First-principles data

Compound  Space group  Case  expt.  Functional  Remark  Result
Ge₃Si₇  Imm2  +1.6% biaxial strain in the (001) plane, other dimensions held  -  GFN1-xTB (tight binding)  -  energy relative to the unstrained cell 6.226 meV/atom; mean in-plane stress, positive in tension 2.626 GPa
W₂Mo₂Se₇Te  P3m1  -  -  SevenNet-0+D3(BJ) (machine-learned potential)  without LO-TO splitting  top optical phonon 341 cm-1
YScN₂  P4/mmm  -  -  SevenNet-0 (machine-learned potential)  without LO-TO splitting  top optical phonon 498 cm-1
KAg₃Se₂  C2/m  +0.8% biaxial strain in the (010) plane  KAg3Se2 (C2/m): a = 16.61, b = 4.384, c = 8.759 Å (crystal structure determination, on the paper's own axes)  PBEsol  -  lattice constant a 16.41 Å; lattice constant b 4.273 Å; lattice constant c 8.787 Å; density 6.181 g/cm³; mean distance to the nearest neighbour 2.731 Å; shortest distance from Se to its first shell of neighbours 2.585 Å
Li2TaNbO6  R-3  -  -  SevenNet-0 (machine-learned potential)  -  elastic constant C44 93.67 GPa; Poisson's ratio (Hill average) 0.235; longitudinal speed of sound in a polycrystal 6.361 km/s; transverse speed of sound in a polycrystal 3.744 km/s; elastic Debye temperature 555.4 K
L10 NiFe  P4/mmm  +1.5% uniaxial strain along [001]  unstrained Fe0.5Ni0.5 (alloy, Fm-3m): saturation moment per atom = 1.56 μB (single crystal, 300 K, disordered, volume magnetization)  PBE  -  net moment 1.63 μB/atom
Au₄N₃Cl₃  C2  -  -  PBE  -  lowest optical phonon at the zone centre (negative if imaginary) -144.8 cm⁻¹
germanium dioxide  Fddd  -  GeO2 (rutile, P42/mnm): band gap = 4.68 eV  PBE+D3  -  calculated smallest direct gap 3.033 eV
WC-type niobium nitride  -  -  NbN (Fm-3m): plasma energy = 8.89 eV (film, Drude-Lorentz fit to a published dielectric function), plasma energy = 10.6 eV (film, ellipsometry)  PBEsol  -  density of states within about 0.2 eV of the Fermi level 0.118 states/eV per atom; Drude plasma energy (mean over directions) 1.656 eV; Drude plasma energy (in the basal plane) 1.764 eV; resistivity times mean free path, ρλ (mean over directions) 56.90 10⁻¹⁶ Ω m²; resistivity times mean free path, ρλ (in the basal plane) 51.02 10⁻¹⁶ Ω m²; resistivity times mean free path, ρλ (along c) 73.96 10⁻¹⁶ Ω m²
MgCo₂O₃  P3m1  -  -  HSE06  -  net moment 1.00 μB/atom
YLuO₃  I4/mcm  -  -  PBE  -  energy of formation -3.14 eV/atom
TaMo₄  R3̄m  -  -  PBE  -  energy of formation 0.30 eV/atom